DFT results

[HSE06] VHfO4 [C2/m, #12]: calculated smallest direct band-gap energy E_g,dir = 3.18 eV
[r²SCANh] LaTaON2 [Fmmm]: calculated smallest direct band-gap energy E_g,dir = 1.65 eV, calculated band gap in the presence of spin-orbit coupling = 1.60 eV, mass per unit volume = 9.25 g/cm³, decomposition energy (negative if stable) = 51 meV/atom; vs expt.: LaTaON2 (alloy, Imma): band gap = 2.0 eV (optical measurement); LaTaON2 (perovskite): optical gap = 2.0 eV (powder, 298 K, diffuse reflectance onset)
[HSE06] CaC2-type barium peroxide: calculated smallest direct band-gap energy E_g,dir = 3.84 eV
[r²SCANh] NiBa3O4 [R-3, #148]: calculated smallest direct band-gap energy E_g,dir = 2.97 eV, mass per unit volume = 6.03 g/cm³, decomposition energy (negative if stable) = 21 meV/atom